LiICl2 (R-3m, rhombohedral) by MACE-MPA-0 (machine-learned potential) -> enthalpy of formation -0.86 eV per atom
FeCoB2 (Imma) by PBE (remark: doubtful: it includes the strain energy of another functional's geometry) -> enthalpy of formation -0.35 eV per atom
Pt5PdGeSi5 (Pm, monoclinic) by AM05 (remark: doubtful: it includes the strain energy of another functional's geometry) -> enthalpy of formation -0.63 eV per atom
GaGe2SbTe5 (P3m1, trigonal) by r2SCAN (remark: doubtful: it includes the strain energy of another functional's geometry) -> enthalpy of formation -0.09 eV per atom
β-lithium orthophosphate by LDA (remark: doubtful: it includes the strain energy of another functional's geometry) -> enthalpy of formation -2.64 eV per atom [experiment: formation enthalpy = -2096 kJ/mol, or -2.715 eV/atom (powder, 298.15 K, evaluated thermochemical data)]
Al3CuNiRu (P4mm, tetragonal) by PET-OMat-S (machine-learned potential) -> enthalpy of formation -0.54 eV per atom
SnSiO4 (C2221, orthorhombic) by PBE -> enthalpy of formation -2.00 eV per atom
Ge2N2O (Cmc21, orthorhombic) by vdW-DF -> enthalpy of formation -0.46 eV per atom
HfSi (Cmmm) by TPSS -> enthalpy of formation -0.51 eV per atom [experiment: HfSi (Pnma): formation enthalpy = -34 kcal/mol (298 K, listed as formation energy)]
NbGaO2Se2 (Cmmm, orthorhombic) by PBEsol -> enthalpy of formation -1.22 eV per atom
Al5AsSb4 (P4/mmm, tetragonal) by PET-OMAD-S (machine-learned potential) -> enthalpy of formation 0.15 eV per atom
TiHfCaBaO6 (F-43m, cubic) by r2SCAN -> enthalpy of formation -3.46 eV per atom
NiSnS2 (P-3m1) by MACE-MPA-0 (machine-learned potential) -> enthalpy of formation -0.21 eV per atom
LaCa3Ge8 (P-4m2, tetragonal) by PET-OMat-S (machine-learned potential) -> enthalpy of formation -0.46 eV per atom
CuMnP (P-62m) by PBEsol -> enthalpy of formation -0.21 eV per atom
V9CrFe2Ga4 (Pm) by PBE -> enthalpy of formation -0.19 eV per atom
HfPtTe4 (P2/m) by MACE-MPA-0 (machine-learned potential) (remark: doubtful: it includes the strain energy of another functional's geometry) -> enthalpy of formation -0.52 eV per atom
In3Al2Sb5 (C2) by MACE-MPA-0 (machine-learned potential) -> enthalpy of formation -0.14 eV per atom
manganous chloride (MnCl2) (C2/m, monoclinic) by PET-OMat-S (machine-learned potential) (remark: doubtful: it includes the strain energy of another functional's geometry) -> enthalpy of formation -1.27 eV per atom [experiment: MnCl2 (R-3m): formation enthalpy = -482.4 kJ/mol (298 K)]
ZrHfGe2O8 (I-4, tetragonal) by MS2 (remark: doubtful: it includes the strain energy of another functional's geometry) -> enthalpy of formation -2.64 eV per atom
MoWSi4 (I41/amd, tetragonal) by MACE-MPA-0 (machine-learned potential) -> enthalpy of formation -0.44 eV per atom
Co2Ru (Fm-3m, cubic) by PET-OMat-S (machine-learned potential) -> enthalpy of formation 0.76 eV per atom
Hg5S3Te2 (I-4m2, tetragonal) by PET-OMat-S (machine-learned potential) -> enthalpy of formation -0.12 eV per atom
Ga3Pb5 (Pmmm, orthorhombic) by revTPSS (remark: doubtful: it includes the strain energy of another functional's geometry) -> enthalpy of formation 0.06 eV per atom